Simulation summary

Calculations on a 2D form of ordered Mg0.5Cd0.5Cl2 (+2% in-plane uniaxial strain perpendicular to the shortest lattice vector) with HSE06@PBE yield an EA of 3.1 eV. With PET-OMAD-S+D3(BJ) (machine-learned potential), we obtain for MgS (space group P63mc) a V/N of 22 Å³ per atom. In experiments on MgS (Fm-3m), the volume is 17.61 Å³/atom (diffraction). With rigid-ion Morse (force field), we obtain for SnSiO4 (space group I-4m2) a lowest optical-branch frequency at the BZ center (negative for an imaginary mode) of 43.37 cm^-1. Calculations on rock-salt MgO with SevenNet-l3i5 (machine-learned potential) yield an energy per atom referenced to the R-3m structure of -53.35 meV per atom.